Simulation summary

1. trigonal sodium calcium lanthanum fluoride NaCaLaF₆ (P3): r²SCAN calculated VBM–CBM gap 7.45 eV
2. Li3Sb (Pm-3n): MACE-MPA-0 (machine-learned potential) cell volume per atom 17.9 Å³/atom; vs measured: Li3Sb (Fm-3m): volume = 17.64 Å³/atom (diffraction)
3. monoclinic GaBP₂ (Cm): r²SCAN crystallographic density Dx 3.779 g/cm^3, average nearest-neighbor distance 2.087 Å, length of lattice vector a 12.99 Å, lattice constant b 3.488 Å, lattice constant c 6.177 Å, β (conventional cell) 116.5 degrees
4. trigonal SiGe₄C (P3m1), at 6 GPa: LDA (remark: without LO-TO splitting) ω_max(Γ) 679 1/cm
5. orthorhombic BaSO₄ (Cmcm): r²SCAN formation energy -2.41 eV per atom; vs measured: BaSO4 (barite, Pnma): formation enthalpy = -1473 kJ/mol (298 K)
6. monoclinic Th₃Se₃H₃IBr₂ (Cm): r2SCAN+rVV10 calculated VBM–CBM gap 2.94 eV
7. hexagonal potassium scandium oxide KScO₂ (P6₃/mmc), on the lattice of KLuO2: WC calculated VBM–CBM gap 3.65 eV
8. tetragonal intermetallic HfZr₂NiRu₂ (I4mm): SevenNet-l3i5 (machine-learned potential) cell volume per atom 17.2 Å³/atom
9. CrSi2-type NbGe₂: PBEsol+DMFT largest screened d-shell local moment in the paramagnetic phase 0.100 Bohr magnetons, maximum instantaneous local moment of a d shell 1.727 Bohr magnetons, mass enhancement m*/m 1.076
10. tetragonal lithium mercury telluride Li₂HgTe₂ (I4/mmm): HSE06 crystallographic density Dx 5.115 g/cm^3, average nearest-neighbor distance 2.772 Å, length of lattice vector a 4.221 Å, lattice constant c 17.11 Å, average distance from the Li site to its 5 nearest neighbors 3.008 Å
11. WSnS2Se2 (R3m): r2SCAN+rVV10 length of lattice vector a 3.447 Å, lattice constant c 37.92 Å, crystallographic density Dx 6.697 g/cm^3, average nearest-neighbor distance 2.547 Å
12. orthorhombic francium cesium copper bromide FrCs₃CuBr₃ (Amm2): PBEsol cell volume per atom 47.2 Å³/atom
13. cubic intermetallic BaSrAgBi (F-43m), +1.5% biaxial strain in the (111) plane: HISS calculated direct band gap 0.578 eV, strain energy 2.766 meV per atom, mean biaxial stress (tension positive) 0.821 GPa
14. trigonal Pt₃SSe₃Te₂ (P3m1): rVV10 cell volume per atom 23.0 Å³/atom
15. rhombohedral CuGeAsTe (R3m): HSE06 DOS near EF (about ±0.2 eV) 0.175 states/eV per atom, average band velocity magnitude at EF 4.589 10⁵ m/s
16. famatinite In₀.₂₅Ga₀.₇₅As: HSE06 calculated VBM–CBM gap 0.95 eV; vs measured: In0.25Ga0.75As (alloy, F-43m): band gap = 1.18 eV (film, strained on GaAs, optical measurement)